Compound  Symmetry  Case  Theory  Remark  Result  expt.
ordered Sn₀.₅Ge₀.₅S₀.₅Te₀.₅  R3m  -  B3LYP  -  computed band gap 0.93 eV  -
Ge₂InGaTe₅  P3m1  -  rev-vdW-DF2  -  lattice constant a 4.196 Å; lattice constant c 16.71 Å; density 6.309 g/cm³; mean distance to the nearest neighbour 2.888 Å; shortest distance from Ga to its first shell of neighbours 2.763 Å; longest distance from Ga to its first shell of neighbours 2.763 Å  -
LaScAl₂O₆  P4/mmm  at 10 GPa  PBE  -  hole mass (harmonic mean over directions) 0.837 m_e  -
MgGeN₂  P3m1  -  LDA  -  computed smallest direct gap 0.326 eV  MgGeN2 (Pna21): band gap 4.28 eV (film, optical transmittance)
tetragonal PbTiO3  P4mm  +0.75% biaxial strain in the (100) plane  GW (G0W0@PBE)  -  computed band gap 3.44 eV  -
MnIr₂NiAl₄  Cmmm  -  RPBE  doubtful: it includes the strain energy of another functional's geometry  formation energy -0.68 eV per atom  -
Sr₂TiSnO₆  Fm-3m  -2% equibiaxial strain in (001)  SevenNet-l3i5 (machine-learned potential)  -  volume 12.7 Å³ per atom  -
Fe₃RhN  Pm-3m  -  PBE  doubtful  volume 11.4 Å³ per atom  -